Crystal & Space group & Case & Theory & Remark & Result & experiment \\
\hline
Pb6MoW3O18 & R3, no. 146 & - & DFT-PBEsol & - & hole eff. mass (directional harmonic avg.) 1.606 m_0 & - \\
C6H4S4 & P21/c, no. 14 & at 1.5 GPa & PBEsol+D3(BJ) & doubtful & average electron effective mass 1.21 m_0 & - \\
Ag2In2GaSn3 & C222 & +1% biaxial strain in the (100) plane & DFT-r2SCAN & doubtful: the k-mesh, or the interpolation on it, may be too coarse & cell length a 6.102 Å; lattice constant b 9.024 Å; c 6.825 Å; average nearest-neighbor distance 3.052 Å; minimum first-shell distance around Ga 3.051 Å; longest Ga–neighbour distance in the first coordination sphere 3.412 Å & - \\
NiHf & R-3m, no. 166 & - & MACE-MPA-0 (machine-learned potential) & - & formation energy per atom -0.15 eV atom⁻¹ & NiHf (Cmcm): formation enthalpy -96.7 kJ/mol (by direct synthesis calorimetry) \\
La3TiAl2O9 & P-3m1, no. 164 & +3% biaxial strain in the (11-20) plane & DFT-PBEsol & - & net magnetic moment μ 0.06 μB per atom & - \\
C2ZnN2Se2 & C2/m, no. 12 & at 0.5 GPa & HSE06+BSE & - & Eb (lowest direct exciton) 0.748 eV & - \\
HfSn2S5Se & Cm & - & rev-vdW-DF2 & - & average electron effective mass 1.00 m_0 & - \\
PbSnSeTe & P2/m, no. 10 & - & DFT-PBEsol & - & calculated band gap 0.00 eV & - \\